Computed values

Calculations on ordered Al0.6Ga0.4Sb0.4As0.6 (Cm) (+0.5% biaxial strain in the (001) plane) with HSE06 yield a cell parameter a of 13.84 Å, a length of lattice vector b of 4.175 Å, a lattice parameter c of 10.15 Å, a theoretical density of 4.501 g/cm^3, a mean NN distance of 2.504 Å and a shortest Ga–neighbor distance in the first coordination shell of 2.465 Å.

Calculations on BeMg3TeS3 (Cm) with PBEsol (remark: doubtful) yield a hole conductivity effective mass (directional harmonic mean) of 0.530 m₀.

With LDA, we obtain for Al4NP3 (P3m1) a V/N of 17.4 Å3/atom.

Calculations on Bi2CaS4 (Cmcm) with PBEsol (remark: doubtful) yield a hole conductivity effective mass (directional harmonic mean) of 0.571 m₀.

With LDA, we obtain for 2H-GaSb a V/N of 28.0 Å3/atom.

With PBEsol, we obtain for AuNiPdTi (I-4m2) a directionally averaged resistivity–mean free path product of 14.73 10⁻¹⁶ Ω m², a basal-plane resistivity scaling figure of merit (ρ0λ) of 16.29 10⁻¹⁶ Ω m², an out-of-plane (c-axis) ρλ product of 12.36 10⁻¹⁶ Ω m², a ν_VRH of 0.329, a polycrystalline P-wave velocity of 5.015 km/s and an aggregate shear-wave velocity VS of 2.533 km/s.

With PET-MAD-S 1.6 (machine-learned potential), we obtain for Cu2BaSiS4 (I-42m) a lowest q = 0 optical phonon frequency ν_opt (minus sign if imaginary) of 40.12 cm⁻¹.

Calculations on TaVPt6 (Cmmm) with r²SCAN yield an electronic density of states near the Fermi level (within about 0.2 eV) of 0.559 states/eV per atom, a spin polarization P close to the Fermi level of 28.73 % and a largest local magnetic moment (spin contribution) of 1.519 μ_B.

Calculations on ordered Hg0.4Zn0.6S0.4Se0.6 (R3m) with Stillinger-Weber (force field) yield a lowest q = 0 optical phonon frequency ν_opt (minus sign if imaginary) of 33.96 cm⁻¹.

With r²SCAN+D3(BJ), we obtain for Ge4AsP3Se4 (P1) a Γ-point frequency of the computational cell's topmost phonon branch of 417.6 cm⁻¹ and an excess enthalpy over a mechanical mixture of C2/m GeAsSe and C2/m GePSe of 3.198 meV atom⁻¹.

Calculations on MoVSe3Te (P3m1) with r²SCAN+rVV10+SOC yield a calculated bandgap of 0.00 eV.

Calculations on AuTa (Cmme) (at 5 GPa) with r²SCAN yield a cell parameter a of 3.799 Å, a length of lattice vector b of 4.204 Å, a lattice parameter c of 8.595 Å, a theoretical density of 18.29 g/cm^3, a mean NN distance of 2.818 Å and a shortest Ta–neighbor distance in the first coordination shell of 2.818 Å.

With OFR2, we obtain for IrPt3Si2 (P-4m2) a V/N of 15.1 Å3/atom.

With HISS, we obtain for Ag2ZnSiS4 (I-4) a calculated bandgap of 3.43 eV. As measured, Ag2ZnSiS4 (Pc) has an optical gap of 3.28 eV (at an unstated temperature, by diffuse reflectance spectroscopy).

Calculations on ordered Mg0.25Cd0.75Se0.25Te0.5S0.25 (Pm) with PBEsol yield a bulk modulus B0 of 46 GPa.

With SevenNet-0 (machine-learned potential), we obtain for CsKH2O2 (P1) a V/N of 17.4 Å3/atom.

Calculations on Pd3Nb2 (Immm) (-1.5% uniaxial strain along [010]) with r²SCAN yield a lowest q = 0 optical phonon frequency ν_opt (minus sign if imaginary) of 90.78 cm⁻¹.

Calculations on Hf4CoAg (P4/mmm) with r²SCAN+rVV10 yield a net magnetization of 0.17 μ_B/atom.

With PBEsol, we obtain for SiGe (P-4m2) (+1% uniaxial strain along [100]) an E(ε) − E(0) of 0.937 meV atom⁻¹ and a σ (uniaxial, tension positive) of 1.406 GPa.

Calculations on ordered Cd0.5Mg0.5S0.25Te0.75 (P3m1) with vdW-DF3-opt1 yield a V/N of 31.0 Å3/atom.

With HISS+SOC, we obtain for ordered PbSe0.75Te0.25 (R3m) a V/N of 40.0 Å3/atom.

Calculations on TiRh2Sn (I4/mmm) with r²SCAN (remark: without LO-TO splitting) yield a highest phonon wavenumber at q = 0 (without LO–TO splitting) of 254 cm⁻¹.

With SCAN, we obtain for RhCa2 (Fm-3m) an electronic density of states near the Fermi level (within about 0.2 eV) of 0.776 states/eV per atom and an avg. Fermi velocity vF of 4.029 10⁵ m/s.

With r²SCAN, we obtain for GaIn3Sc3N7 (R3m) an εs of 49.7.